Compound & Symmetry & Case & Functional & Work function [eV] & measured \\
\hline
β-CoAl & - & (110) face & DFT-r2SCAN & 4.99 & - \\
SrCa$_{3}$Cu & P2$_{1}$/m, no. 11 & (001) face & DFT-r2SCAN & 2.63 & - \\
IrTe2 & C2/m & (201) surface & DFT-r2SCAN & 5.16 & IrTe2 (P-3m1): work function = 5.3 eV (single crystal, (001) face, 298 K, photoemission secondary-electron edge) \\
Zr$_{4}$TiN$_{5}$ & I4/m, no. 87 & (001) face & DFT-r2SCAN & 2.22 & - \\
NbMo & Pm-3m & (110) surface & DFT-r2SCAN & 4.49 & - \\
Nb$_{3}$B$_{2}$ & P4/mbm, no. 127 & (100) face & DFT-r2SCAN & 3.85 & Nb3B2 (P4/mbm): work function = 3.3 eV (thermionic emission) \\
Ca$_{2}$In & Pnma, no. 62 & (101) face & r2SCAN+rVV10 & 3.22 & - \\
MgHfCo$_{4}$ & F-43m, no. 216 & (100) face & DFT-r2SCAN & 3.99 & - \\
Hf$_{2}$Al & I4/mcm, no. 140 & (310) face & DFT-PBEsol & 3.97 & - \\
LiSc$_{2}$Os & Fm-3m, no. 225 & (111) face & r2SCAN+rVV10 & 2.93 & - \\
SrNi$_{4}$Sn$_{2}$ & I4/mcm, no. 140 & (110) face, spin-unpolarized & DFT-PBEsol & 2.47 & - \\
HfPd$_{7}$P$_{2}$ & I4/mmm, no. 139 & (116) face & DFT-r2SCAN & 4.90 & - \\
YAl$_{2}$ & I4$_{1}$/amd, no. 141 & (114) face & DFT-r2SCAN & 3.95 & - \\
Li$_{2}$SrMg$_{10}$ & Fmmm, no. 69 & (131) face & DFT-r2SCAN & 3.38 & - \\
MgPt$_{2}$Ga$_{2}$ & P-3m1, no. 164 & (11-20) face & DFT-r2SCAN & 4.33 & - \\
Li$_{8}$Cd & I4/mmm, no. 139 & (110) face & DFT-r2SCAN & 3.14 & - \\
Cr$_{2}$Rh$_{3}$ & I4/mmm, no. 139 & (105) face & DFT-r2SCAN & 4.57 & - \\
Ta$_{7}$Nb$_{8}$PtC$_{16}$ & P-1, no. 2 & (132) face & DFT-r2SCAN & 3.84 & - \\
NiPdP & P-62m, no. 189 & (10-10) face, spin-unpolarized & DFT-r2SCAN & 4.88 & - \\
Sc$_{2}$Ti$_{3}$Ge$_{4}$ & P2$_{1}$/c, no. 14 & (001) face & DFT-r2SCAN & 3.68 & - \\
TiCo$_{2}$B$_{4}$ & Immm, no. 71 & (110) face, spin-unpolarized & DFT-r2SCAN & 4.76 & - \\
W$_{7}$Mo & R-3m, no. 166 & (01-12) face & DFT-r2SCAN & 4.84 & - \\
CaPdHg5 & P4/mmm & (112) surface & DFT-r2SCAN & 3.79 & - \\
HfIr2 & Cmmm & (511) surface & DFT-r2SCAN & 4.46 & - \\
Fe5Pt6Ge & Immm & (123) surface & DFT-r2SCAN & 4.86 & - \\
Nb$_{6}$PdPt & Pm-3, no. 200 & (210) face & DFT-r2SCAN & 4.04 & - \\
Re$_{3}$Fe & I4/mmm, no. 139 & (102) face & DFT-r2SCAN & 4.46 & - \\
C40 TiSi2 & P6222 & (10-11) surface & DFT-r2SCAN & 4.64 & TiSi2 (Fddd): work function = 4 eV \\
tetragonal PtO & - & (001) face & DFT-r2SCAN & 5.73 & - \\
Nd$_{2}$CuSn$_{6}$ & Cmmm, no. 65 & (130) face & DFT-r2SCAN & 4.32 & - \\
V2C & P-3m1 & (10-10) surface & DFT-r2SCAN & 3.24 & - \\
Sc$_{2}$Au$_{2}$Sn & P4/mbm, no. 127 & (211) face & r2SCAN+rVV10 & 4.08 & - \\